r2SCAN+rVV10 run on GeLiMgNa(100) (#216) finished: surface energy σ = 0.72 J/m²
r2SCAN+rVV10 run on Dy2SSe2(013) (#62) finished: surface energy σ = 0.79 J/m²
DFT-r2SCAN run on ordered Ba0.5Sr0.5Hf0.5Zr0.5O3 (#216) finished: magnetic moment = 0.00 μ_B/atom
DFT-r2SCAN run on Ba3Ge6N4O9 (#143) finished: crystallographic density Dx = 5.07 g/cm3, energy relative to competing phases = 1 meV atom⁻¹, cohesive energy = 5.13 eV per atom
DFT-r2SCAN run on ordered MgGe0.5Si0.5As2 (#82) finished: calculated bandgap energy = 1.45 eV
an optimally tuned hybrid (PBE-based, with a spin-orbit correction) run on Al2P4SnZn (#121) finished: min. direct gap minus Eg (optimally tuned hybrid DFT) = 0.27 eV
rev-vdW-DF2 run on AuCl4K5 (#12) finished: magnetic moment = 0.00 μ_B/atom
r2SCAN with the gap of HSE06, with independent particles run on AlCsO4Ti (#44) finished: largest principal static electronic refractive index n(0) = 1.70, Wemple–DiDomenico oscillator energy = 10.3 eV
Boltzmann equation in r2SCAN+rVV10, with Bi's mass set to 121.8 run on BiGa2S4 (#126), temperature: 300, grain: 20, mass of: Bi, mass: 121.8 finished: wave-like tunneling fraction of the lattice thermal conductivity at 300 K from the Boltzmann transport equation in r2SCAN with the mass of one element altered = 4.28 %, relative weight of four-phonon processes in the scattering of heat-conducting phonons at 300 K after changing the mass of one atomic species (r2SCAN Boltzmann transport) = 7.3 %, mean free path above which phonons carry half of the heat at 300 K (Boltzmann transport equation, r²SCAN, altered mass for one element) = 56.3 nm, κph,a (300 K, r2SCAN BTE, modified mass for one atomic species) = 3.86 W/m·K, κl,b (300 K, BTE, r2SCAN, mass substitution on one element) = 3.86 W/m·K, phonon thermal conductivity in the c direction at 300 K from the BTE with r2SCAN force constants and one element assigned a different mass = 7.34 W/m·K
the Bethe-Salpeter equation for an X-ray absorption spectrum (on r2SCAN's bands) run on ordered Ga0.5Al0.5N (#33) (remark: at one of N's 2 sites) finished: BSE absorption cross-section at the first N K-edge peak = 3.00 Mb
DFT-PBEsol run on B1 TbTe, wavelength: 532, thickness: 10 finished: CIE 1976 colour parameter b* = 2, chroma C* = 18, planar-surface αs = 45 %, visible light transmittance of a film 10 nm thick = 70 %, spectral bandwidth of optical hyperbolicity = 0.00 eV, polarization contrast in reflectance at 532 nm = 0 points
DFT-r2SCAN run on C3Ga2V5 (#166) finished: crystallographic density Dx = 6.37 g/cm3, energy relative to competing phases = -1 meV atom⁻¹, cohesive energy = 5.77 eV per atom, density of states at the Fermi energy = 0.51 per eV per atom
DFT-r2SCAN run on GaMg2 (#190) finished: cell volume per atom = 19.6 Å3/atom; vs lab value: volume = 20.15 Å³/atom (diffraction)
DFT-HSE06 run on Y2O2(O2) (C2/m), temperature: 300 finished: lattice part of the thermal conductivity parallel to c at 300 K (Boltzmann transport theory, HSE06 hybrid DFT) = 15.25 W/m·K
r2SCAN+rVV10 run on L12 CrPt3 finished: middle principal plasma frequency normalised by the highest = 1, planar-surface αs = 32 %, visible light transmittance of a film 10 nm thick = 16 %, negative of the ratio of the real to the imaginary part of the permittivity at 633 nm = 0.23, spectral reflectance at 633 nm = 63 %, polarization contrast in reflectance at 633 nm = 0 points
Meep, on r2SCAN+U with the gap of HSE06 run on Cu2O3Sr (#65) finished: extinction ratio of the wire-grid polariser at a wavelength of 248 nm = 12.8 dB, TM transmittance of the wire-grid polarizer at 248 nm = 56 %